{"formula": "In17CrMo3O36", "sg": "P1", "xc": "hybrid DFT (HSE06)", "computed band gap Eg [eV]": 3.0}
{"formula": "Mg₃Hg₂Se₅", "sg": "I-4m2, tetragonal", "xc": "hybrid DFT (HSE06)", "computed band gap Eg [eV]": 1.4}
{"formula": "Hg₄CdSe₅", "sg": "I-4m2, tetragonal", "xc": "hybrid DFT (HSE06)", "computed band gap Eg [eV]": 0.1}
{"formula": "Pb₁₆O₁₅S", "sg": "Cm, monoclinic", "xc": "HSE06+D3", "computed band gap Eg [eV]": 2.5}
{"formula": "Bi₃ScO₆", "sg": "Ia-3, cubic", "xc": "DD-r²SCANH with spin-orbit coupling", "computed band gap Eg [eV]": 3.3}
{"formula": "Ca₈NiPt₇F₄₈", "sg": "R-3, rhombohedral", "xc": "r²SCAN0", "computed band gap Eg [eV]": 3.9}
{"formula": "CaSnGeO5", "sg": "C2/c", "xc": "an optimally tuned hybrid with spin-orbit coupling", "computed band gap Eg [eV]": 5.6}
{"formula": "KWSbO₆", "sg": "Ima2, orthorhombic", "xc": "DFT (r2SCAN)", "computed band gap Eg [eV]": 3.4}
{"formula": "Na₂VF₅", "sg": "P2₁/c, monoclinic", "xc": "hybrid DFT (HSE06)", "computed band gap Eg [eV]": 3.8}
{"formula": "AgCSO₃F₃", "sg": "R-3, rhombohedral", "xc": "hybrid DFT (HSE06)", "computed band gap Eg [eV]": 4.7}
{"formula": "Sm₈Pd₇TlSb₁₆", "sg": "I-4m2, tetragonal", "xc": "DFT (r2SCAN)", "remark": "4f levels left out", "computed band gap Eg [eV]": 0.0}
{"formula": "La₅C₂Br₉", "sg": "P-1, triclinic", "xc": "hybrid DFT (HSE06)", "computed band gap Eg [eV]": 2.3}
{"formula": "CuBS₂", "sg": "I-42d, tetragonal", "expt.": "optical gap = 3.61 eV (at an unstated temperature, by diffuse reflectance, on a powder)", "xc": "hybrid DFT (HSE06)", "computed band gap Eg [eV]": 2.7}
{"formula": "RbCrSe₂", "sg": "R3m, rhombohedral", "xc": "hybrid DFT (HSE06)", "computed band gap Eg [eV]": 1.7}
{"formula": "CaAl2O4", "sg": "P21/c", "xc": "HSEsol", "computed band gap Eg [eV]": 6.2}
{"formula": "Ba₃Sc₂WO₉", "sg": "P-3m1, trigonal", "xc": "hybrid DFT (HSE06)", "computed band gap Eg [eV]": 3.9}